Simulation summary

compound  symmetry  system  functional  result  measured
perovskite SrHfS3  Pnma  -  r²SCAN  shortest Hf–S bond length 2.52 Å; shortest Sr–S bond length 2.97 Å  -
BaSrAu  I4mm, tetragonal  -  r²SCAN+rVV10  formation enthalpy -0.52 eV per atom  -
Ba3CaO4  Amm2  (100) surface, ending in BaCaO2 over Ba2O2, from the bulk band edges  r²SCAN  ionisation energy 3.49 eV  -
bixbyite indium oxide  Ia-3, cubic  Si at the In position complexed with Al at the In position (Si_In–Al_In)  r²SCAN  binding energy (isolated defects minus complex) for (Al_In-Si_In)^•• formed from Al_In^• + Si_In^• 0.38 eV; binding energy (isolated defects minus complex) for (Al_In-Si_In)^• formed from Al_In^× + Si_In^• 0.06 eV  -
SrSi2B2O8  Pnma  (100) surface, ending in O (out of 3 O) over 2 B, 2 O (out of 3 O), 2 O, Sr, 2 O, 2 Si, O, O, 2 Si, 2 O, Sr, 2 O and 3 O  r²SCAN  calculated surface bandgap Eg 5.89 eV  -
Bi3SbS6  P21/m, monoclinic  (10-2)-oriented surface, S termination above SbS  r²SCAN+rVV10  position of filled surface states above the valence band edge 0.32 eV; isotropic part of the surface stress tensor (positive for tension) -0.2 N/m  -
GdFeO3-type lanthanum titanium trioxide  -  -  r²SCAN  atomic volume 12.4 Å3/atom  volume = 12.52 Å³/atom (diffraction)
alpha-gadolinium metaborate  -  (11-1)-oriented surface, B (out of BO) termination above half a plane of O, B, O (out of BO) and O  r²SCAN  depth of empty surface states below the conduction band minimum 0.51 eV; isotropic part of the surface stress tensor (positive for tension) 0.6 N/m  -